Crystal & Symmetry & System & Method & Remark & Result & experiment \\
\hline
intermetallic Ti2W5 & Fmmm & +1.5% uniaxial strain along [001] & EAM (force field) & - & cell volume per atom 16.5 Å^3/atom & - \\
Cd2InPO2 & I4/mmm & - & GGA-PBE & - & E_form -0.53 eV atom⁻¹ & - \\
MgNb2O6 & P42/mnm & - & HSE06@PBE & - & computed minimum direct energy gap 4.057 eV & MgNb2O6 (Pbcn): optical gap = 4.2 eV (single crystal, 15 K, optical absorption edge) \\
TaW2Mo & P2/m & -1% uniaxial strain along [010] & EAM (force field) & - & cell volume per atom 16.2 Å^3/atom & - \\
intermetallic CoAgAl2 & P4/mmm & no spin & LDA & - & density of states within about 0.4 eV of the Fermi energy 0.475 states/eV per atom; energy relative to the ferromagnetically initialized state 4.31 meV per Co atom & - \\
Ru & Fm-3m & - & LDA & - & cell volume per atom 13.1 Å^3/atom & Ru (P63/mmc): volume = 13.57 Å³/atom (diffraction) \\
ordered W1.5Mo0.5Ru & Amm2 & at 16 GPa & GGA-PBEsol & - & longest Ru–neighbour distance in the first coordination sphere 2.793 Å; dilatation ΔV/V -4.537 % & - \\
SnZnO2 & Aem2 & - & HSE06@PBE & - & computed band gap Eg 2.39 eV & - \\
Ba2NbSnO6 (barium niobium tin oxide) & P4/mmm & - & GGA-PBE & - & E_form -2.45 eV atom⁻¹ & - \\
RuSe2 (ruthenium selenide) & Pnnm & -0.8% uniaxial strain along [010] & GW (G0W0@PBE) & - & computed band gap Eg 0.70 eV & unstrained RuSe2 (pyrite, Pa-3): optical gap = 1.0 eV (polycrystal) \\
intermetallic Mn3Co2Ni & P4/mmm & - & SevenNet-l3i5 (machine-learned potential) & - & E_form 0.00 eV atom⁻¹ & - \\
TiSi2O6 & C222 & P2 order with 33% unlike pairs & HSE & doubtful: it includes the strain energy of another functional's geometry & ΔE relative to the C222 ordered structure (67% unlike pairs) 14.59 meV per atom & - \\